Calculated properties

Task: estimate the PBEsol result for Rh on the Zn site (Rh_Zn) in chalcopyrite zinc tin phosphide (1/10 substitution).
Answer: calculated occupied-unoccupied gap 0.000 eV

Task: estimate the SCAN result for monoclinic Al3In3As4Sb2 (space group Cm, monoclinic).
Answer: calculated occupied-unoccupied gap 0.193 eV

Task: estimate the PBEsol result for Co substituting for Cu in LaCuO2 (space group P63/mmc) (1 in 8).
Answer: calculated occupied-unoccupied gap 0.575 eV

Q: What does HSE12s give for Pb on the In site (Pb_In) in orthorhombic indium arsenate (space group Cmcm, orthorhombic) (1/8 substitution)?
A: The calculated occupied-unoccupied gap is 0.854 eV, the net spin magnetisation per cell is 1 μ_B and the maximum local spin moment is 0.233 μ_B.

Q: What does PBEsol give for Pt on the Ca site (Pt_Ca) in ilmenite-type calcium stannate (1/6 substitution)?
A: The calculated occupied-unoccupied gap is 0.436 eV.

Task: estimate the HSE06+D3(BJ) result for the neutral S vacancy (V_S) (site 1 of 7) in triclinic Sn3ZrS7Se (space group P1, triclinic) (supercell size: 24 atoms).
Answer: calculated occupied-unoccupied gap 0.000 eV

Task: estimate the HSE06 result for orthorhombic chromium diarsenide (space group Pnn2, orthorhombic).
Answer: calculated occupied-unoccupied gap 0.124 eV and maximum local spin moment 2.741 μ_B

Q: What does r2SCAN+rVV10 give for the neutral Hf vacancy (V_Hf) (18-fold site) in hexagonal hafnium cobalt silicide Hf2Co12Si7 (space group P-6, hexagonal) (supercell size: 42 atoms) (remark: doubtful: the moment doesn't fit the electron count, so bands are partly filled on this k-mesh)?
A: The calculated occupied-unoccupied gap is 0.000 eV.

Q: What does r2SCAN0 give for a neutral Ag-on-Te antisite (Ag_Te) in hexagonal Ag2Rb2SeTe (space group P-6m2, hexagonal) (supercell size: 24 atoms)?
A: The calculated occupied-unoccupied gap is 0.000 eV, the net spin magnetisation per cell is 1 μ_B and the maximum local spin moment is 0.061 μ_B.

Q: What does vdW-DF-cx give for Ni on the Hg site (Ni_Hg) in hexagonal mercuric oxide (1/12 substitution)?
A: The calculated occupied-unoccupied gap is 0.148 eV.

Q: What does HSE06 give for Ir substituting for Te in α-TeO2 (space group P41212) (1 in 8) (remark: doubtful)?
A: The calculated occupied-unoccupied gap is 1.236 eV.

Task: estimate the r2SCAN result for trigonal Si2GeSn (space group P3m1, trigonal).
Answer: calculated occupied-unoccupied gap 0.047 eV

Q: What does r2SCAN+D3(BJ) give for As substituting for Se in MgAg2SnSe4 (space group I-42m) (25% As)?
A: The calculated occupied-unoccupied gap is 0.000 eV.

Task: estimate the PBEsol result for Sn substituting for In (site 4 of 8) in In4P3As (space group P3m1) (1 in 24).
Answer: calculated occupied-unoccupied gap 0.000 eV

Task: estimate the HSE06 result for triclinic copper tungstate (remark: not the ground state).
Answer: calculated occupied-unoccupied gap 2.919 eV and maximum local spin moment 0.781 μ_B
Experiment gives it an ordered moment of 0.67 μB (triclinic cuproscheelite, for Cu).

Task: estimate the HSEsol result for Sb on the Te site (Sb_Te) in tetragonal Ra2TeF2 (space group I4/mmm, tetragonal) (1/5 substitution) (remark: doubtful: the cell's symmetry or starting geometry may have kept it from a lower structure).
Answer: calculated occupied-unoccupied gap 0.000 eV